Calculated properties

At the DFT (PBEsol) level, CuInTe2 in I-42d shows an elastic constant C44 of 28.50 GPa, a Poisson's ratio (Hill average) of 0.319, a longitudinal speed of sound in a polycrystal of 3.591 km/s, a transverse speed of sound in a polycrystal of 1.851 km/s and an elastic Debye temperature of 199.5 K. When it is measured, the Poisson's ratio is 0.313, the longitudinal speed of sound is 3.516 km/s (polycrystal, 295 K, ultrasonic pulse-echo), the transverse speed of sound is 1.853 km/s (polycrystal, 295 K, ultrasonic pulse-echo) and the Debye temperature is 195 K (chalcopyrite, calorimetric, 0 K value, low-temperature specific heat). At the PET-OMat-S (machine-learned potential) level, ordered Sc₀.₅In₀.₅N in P4/mmm, no. 123 shows a lowest optical phonon at the zone centre (negative if imaginary) of 152.5 cm⁻¹. At the DFT (PBEsol) level, YTlTe₂ in R3̄m, no. 166 shows a bulk modulus of 36 GPa. According to DFT (PBEsol), HAlO2 in Pmn21 (+3% biaxial strain in the (001) plane, other dimensions held) has an energy relative to the unstrained cell of 16.28 meV/atom and a mean in-plane stress, positive in tension of 11.89 GPa. According to DFT (PBEsol), NiAgIn2 in Fm-3m has a formation energy of 0.01 eV per atom. At the r2SCAN meta-GGA level, W₃Re₂ in R3̄m, no. 166 shows a resistivity times mean free path, ρλ (in the basal plane) of 5.808 10⁻¹⁶ Ω m², a resistivity times mean free path, ρλ (along c) of 7.668 10⁻¹⁶ Ω m², a Poisson's ratio (Hill average) of 0.286, a longitudinal speed of sound in a polycrystal of 5.371 km/s, a transverse speed of sound in a polycrystal of 2.939 km/s and an elastic Debye temperature of 391.6 K. At the DFT-LDA level, hexagonal La2O2S in P-3m1 (at 4 GPa) shows a volume of 18.2 Å³ per atom. Experimentally, La2O2S (P-3m1) at ambient pressure has a volume of 19.70 Å³/atom (diffraction). According to DFT (PBEsol), zinc-blende AlAs in F-43m (+2% biaxial strain in the (111) plane, other dimensions held) has an electron effective mass of 0.32 electron masses. Experimentally, unstrained AlAs (zincblende, F-43m) has an electron mass of 0.35 m_e (300 K). According to DFT (PBEsol), Mg₃BiAs in C2/m, no. 12 has an elastic Debye temperature of 224.5 K. According to DFT (PBEsol), NbRe2 in P-3m1 (remark: without LO-TO splitting) has a highest zone-center phonon of 238 cm⁻¹. At the RPBE level, purple gold (AuAl₂) (at 2.5 GPa) shows a density of states within about 0.2 eV of the Fermi level of 0.300 states/eV per atom, a mean Fermi velocity of 10.91 10⁵ m/s, a Drude plasma energy (mean over directions) of 7.650 eV and a resistivity times mean free path, ρλ (mean over directions) of 10.02 10⁻¹⁶ Ω m². At the DFT (PBEsol) level, BaAlGeH in P3m1 (-1% biaxial strain in the (0001) plane) (remark: doubtful) shows a hole mass (harmonic mean over directions) of 0.488 m_e. At the r2SCAN meta-GGA level, AlB2-type ZrB₂ (-0.8% biaxial strain in the (11-20) plane) shows a density of states within about 0.2 eV of the Fermi level of 0.099 states/eV per atom, a Drude plasma energy (mean over directions) of 4.533 eV, a resistivity times mean free path, ρλ (mean over directions) of 23.19 10⁻¹⁶ Ω m², an energy relative to the unstrained cell of 2.511 meV/atom and a mean in-plane stress, positive in tension of -4.981 GPa. According to PET-OMAD-S (machine-learned potential), hexagonal Laves phase ScOs₂ (remark: without LO-TO splitting) has a highest zone-center phonon of 259 cm⁻¹. At the PET-OMAD-S (machine-learned potential) level, Hf₂SiGeS₂ in P4̄m2, no. 115 shows a volume of 16.5 Å³ per atom. According to DFT (PBEsol), alpha-B in R-3m (-3% biaxial strain in the (0001) plane) has a strain normal to the (0001) plane of 0.507 %.